DFT results

When rhombohedral PtAgSn$_{6}$ in R$\bar{3}$ is calculated with HSE06, the calculated band gap is 0.00 eV.
We ran PBEsol on monoclinic Ru$_{6}$Cu$_{2}$IrCo$_{6}$ in Cm (+1.6% axial strain in the [001] direction) (remark: not the ground state) and found that its calculated band gap is 0.00 eV.
We ran HSE06+D3 on monoclinic OsHBr$_{2}$Cl$_{4}$ in C2/m ((100) in-plane biaxial strain of -2%) and found that its calculated band gap is 1.83 eV.
We ran HSE06 on trigonal ordered SnW$_{0.5}$Mo$_{0.5}$Se$_{4}$ in P3m1 (shear strain of +2.25% between the [0001] and [1$\bar{1}$00] directions) and found that its calculated band gap is 0.00 eV.
When Y3IrAl3SnGe in P-6 is calculated with HSE06, the calculated band gap is 0.00 eV.
When trigonal SrNiSO$_{6}$ in P312 ((0001) plane strained biaxially by +1%, remaining dimensions unchanged) is calculated with HSE06, the calculated band gap is 2.95 eV.
We ran r2SCAN-L on Bi2Ir2O7 in Fd-3m (+1.5% biaxial strain in the (111) plane) and found that its calculated band gap is 0.00 eV. In the lab, unstrained Bi2Ir2O7 (Fd-3m) shows a band gap of 0 eV (a metal, no gap).
We ran BEEF-vdW on TiNb2WSe8 in Pmm2 and found that its calculated band gap is 0.00 eV.
When V5Ge in Cmmm (+1.5% biaxial strain in the (100) plane) is calculated with SCAN, the calculated band gap is 0.00 eV.
When tetragonal Ti$_{2}$Co$_{3}$Al in P4/mmm is calculated with LDA, the calculated band gap is 0.00 eV.
We ran GW (G0W0@LDA) on cubic Kr in Im$\bar{3}$m and found that its calculated band gap is 11.32 eV. When Kr (solid, Fm-3m) is measured, the band gap is 11.7 eV (20 K, optical absorption).
We ran DD-r2SCANH on LiNbWO6 in P-421m and found that its calculated band gap is 4.44 eV.
When rhombohedral SbN$_{9}$ in R$\bar{3}$ (external pressure of 1 GPa) is calculated with HSE06+D3, the calculated band gap is 3.73 eV.
When orthorhombic RbMgInTe$_{2}$ in Cmme is calculated with HSE06, the calculated band gap is 0.00 eV.
When HfRhCoGa in F-43m (+2.4% shear strain between [110] and [001]) is calculated with PBEsol+DMFT, the calculated band gap is 0.00 eV.
When MnSnF6 in P-1 is calculated with HSE06, the calculated band gap is 4.10 eV.
When TiNi3 in Fm-3m is calculated with v2-sregTM, the calculated band gap is 0.00 eV.
We ran r²SCAN on monoclinic Ag$_{2}$HfS$_{2}$Se in C2/m (+2% [010] uniaxial strain, lateral dimensions fixed) and found that its calculated band gap is 1.43 eV.
We ran HSE06 on α-Zn$_{2}$V$_{2}$O$_{7}$ and found that its calculated band gap is 3.98 eV.
When Pb2GeSe4 in P21/m (on the lattice of Ba2GeSe4) is calculated with HSE06, the calculated band gap is 1.61 eV. In the lab, unstrained Pb2GeSe4 (I-43d) shows a band gap of 1.42 eV (optical).
We ran GW (G0W0@r2SCAN) on monoclinic Bi$_{6}$S$_{2}$Te$_{7}$ in C2/m ((100) in-plane biaxial strain of -1.5%) and found that its calculated band gap is 0.73 eV.
We ran vdW-DF-cx on C8H12N4 in P-1 (at 1 GPa) and found that its calculated band gap is 2.88 eV.
When Mn3FeSn2F12 in C2 is calculated with PBEsol+DMFT, the calculated band gap is 4.32 eV.
We ran r²SCAN on monoclinic In$_{4}$Sn$_{4}$BiSb$_{3}$ in Pm and found that its calculated band gap is 0.00 eV.